DFT results

Within GGA-PBEsol, GeSi₅N₈ (I-4) is found to have a lattice parameter along the a axis of 6.500 Å, a c of 6.546 Å, a ρ_calc of 3.904 g/cm^3 and a mean NN distance of 1.750 Å.

Within r²SCAN, Bi (Im-3m) is found to have a lattice parameter along the a axis of 3.962 Å, a ρ_calc of 11.16 g/cm^3 and a mean NN distance of 3.432 Å. As measured, Bi (R-3m) has a density of 9.78 g/cm³ (printed as specific gravity).

SrTeO₃ (P2₁/c) was studied in r²SCAN, where its lattice parameter along the a axis equals 6.794 Å, its lattice parameter b equals 7.241 Å, its c equals 8.707 Å, its ρ_calc equals 5.090 g/cm^3, its mean NN distance equals 2.001 Å and its β angle of the conventional unit cell equals 126.7 °. In experiments on it, a = 6.776, b = 7.219, c = 8.677 Å (293 K, powder X-ray diffraction, on the paper's own axes). In experiments on SrTeO3 (phase not stated), the density is 4.82 g/cm³.

Within r²SCAN, CsCl-type AlRh is found to have a lattice parameter along the a axis of 2.978 Å, a ρ_calc of 8.169 g/cm^3, a mean NN distance of 2.579 Å, a shortest Al–X distance (X in the first shell) of 2.579 Å and a longest Al–neighbour distance in the first coordination sphere of 2.579 Å. Measurements on it find a = 2.98 Å (CsCl type) and a density of 8.1 g/cm³ (X-ray).

Sc₂Ni₆B (scandium nickel boride) (Fm-3m) was studied in r²SCAN, where its lattice parameter along the a axis equals 7.510 Å, its ρ_calc equals 7.101 g/cm^3 and its mean NN distance equals 2.117 Å.

BaMnP (barium manganese phosphide) (P4/nmm) was studied in GGA-PBEsol, where its lattice parameter along the a axis equals 3.772 Å, its c equals 10.17 Å, its ρ_calc equals 5.126 g/cm^3 and its mean NN distance equals 2.567 Å.

Within r²SCAN, GaNaCl₃Br (Cm) (-1.2% uniaxial strain along [010]) is found to have a lattice parameter along the a axis of 9.825 Å, a lattice parameter b of 9.987 Å, a c of 7.245 Å, a ρ_calc of 2.607 g/cm^3, a mean NN distance of 2.320 Å and a shortest Br–X distance (X in the first shell) of 2.329 Å.

Within HSE, Si₂Ge₃ (R3m) (at 4.5 GPa) is found to have a lattice parameter along the a axis of 3.878 Å, a c of 47.42 Å, a ρ_calc of 4.420 g/cm^3, a mean NN distance of 2.360 Å, a shortest Ge–X distance (X in the first shell) of 2.364 Å and a longest Ge–neighbour distance in the first coordination sphere of 2.417 Å.

W₅Ge₃ (tungsten germanide) (I4/mcm) (-3% biaxial strain in the (001) plane) was studied in r²SCAN, where its lattice parameter along the a axis equals 9.532 Å, its c equals 5.196 Å, its ρ_calc equals 16.00 g/cm^3, its mean NN distance equals 2.525 Å, its shortest Ge–X distance (X in the first shell) equals 2.500 Å and its longest Ge–neighbour distance in the first coordination sphere equals 2.928 Å. Experimentally, W5Ge3 (D8l Cr5B3-type, I4/mcm) has a = 6.25, c = 11.72 Å (high-pressure synthesised phase).

Within r²SCAN, OsGaO₄ (osmium gallium oxide) (P2₁/c) (-0.5% biaxial strain in the (100) plane) is found to have a lattice parameter along the a axis of 5.475 Å, a lattice parameter b of 4.490 Å, a c of 5.449 Å, a ρ_calc of 8.634 g/cm^3, a mean NN distance of 1.935 Å and a shortest Os–X distance (X in the first shell) of 1.914 Å.

Within r²SCAN, Mg₃Y₄Ga intermetallic (P4/mmm) is found to have a lattice parameter along the a axis of 3.728 Å, a c of 15.11 Å, a ρ_calc of 3.939 g/cm^3, a mean NN distance of 3.217 Å, a shortest Mg–X distance (X in the first shell) of 3.259 Å and a longest Mg–neighbour distance in the first coordination sphere of 3.882 Å.

VNi5 (Cmmm) was studied in r²SCAN, where its lattice parameter along the a axis equals 3.503 Å, its lattice parameter b equals 10.41 Å, its c equals 3.533 Å, its ρ_calc equals 8.881 g/cm^3 and its mean NN distance equals 2.448 Å.